Calculated properties

Formula  Symmetry  Functional  Remark  Result  experiment
TaSiC₂  P3m1  PBE  -  C33 417.5 GPa; C44 65.93 GPa  -
Al₂GaSb₃  P3m1  PBEsol  -  C33 103.4 GPa; C44 26.15 GPa  -
3R-MoS₂  -  GFN1-xTB (tight binding)  doubtful: it relaxed to a cell whose proportions differ from the given one's by over 8%  C33 75.24 GPa; C44 8.97 GPa; Voigt-Reuss-Hill Poisson ratio ν_VRH 0.288  C33 = 48.32 GPa (3-layer polytype, Raman interlayer breathing modes), C44 = 16.9 GPa (3-layer polytype, Raman interlayer shear modes)
In₃ScC₃  P6₃/mmc  PBE  -  C33 158.8 GPa; C44 66.32 GPa  -
In₂BSb₃  I4̄m2  LDA  -  C33 94.45 GPa; C44 32.81 GPa  -
InScN2  P3m1  PBE  -  C33 165.3 GPa; C44 47.01 GPa  -
TiSiC₂  P3m1  PBEsol  -  C33 361.4 GPa; C44 45.39 GPa; Voigt-Reuss-Hill Poisson ratio ν_VRH 0.316; polycrystalline longitudinal sound velocity 9.127 km s⁻¹; transverse wave speed cT in a polycrystalline solid 4.738 km s⁻¹; Debye temperature derived from elastic moduli 698.1 K  -
SnCdS₂  R3̄m  PBE  -  C33 86.98 GPa; C44 29.40 GPa; Voigt-Reuss-Hill Poisson ratio ν_VRH 0.313; polycrystalline longitudinal sound velocity 4.302 km s⁻¹; transverse wave speed cT in a polycrystalline solid 2.245 km s⁻¹; Debye temperature derived from elastic moduli 262.3 K  -